{"compound": "Ta2O5", "space_group": "I4/mmm", "method": "MACE-MPA-0 (machine-learned potential)", "volume [Å3/atom]": 19, "measured": "Ta2O5 (Pmmm): volume = 12.73 Å³/atom (diffraction)"}
{"compound": "CrFeHgZn", "space_group": "No. 99", "system": "at p = 2 GPa", "method": "RPBE", "remark": "not the ground state; doubtful: it relaxed to a cell whose proportions differ from the given one's by over 8%", "volume [Å3/atom]": 16}
{"compound": "Al2Nb", "space_group": "P6/mmm", "system": "on the lattice of Al2Mo", "method": "SevenNet-l3i5 (machine-learned potential)", "remark": "without LO-TO splitting", "maximum zone-center phonon frequency (no LO-TO splitting) [1/cm]": 437}
{"compound": "InI", "system": "free-standing 2D crystal, -1.6% in-plane biaxial strain", "method": "PBE", "conduction band minimum below the vacuum level [eV]": 2.6}